Simulation summary

rigid-ion Morse (force field) run on cubic CaSiO3 perovskite (Pm-3m), -2.25% biaxial strain in the (001) plane finished: volume = 9.5 Å³ per atom [lab value: unstrained CaSiO3 (P-1): volume = 13.23 Å³/atom (diffraction)]
PBEsol run on tetragonal InCuAu₂ (I4/mmm) finished: volume = 16.6 Å³ per atom
r2SCAN run on tetragonal Zn₂Ni₄CoFeC₂ (I4/mmm) finished: volume = 10.3 Å³ per atom
r2SCAN+SOC run on rhombohedral CuAg₃Se₂ (R32), (11-20) biaxial strain, ε = -1.5% finished: volume = 21.0 Å³ per atom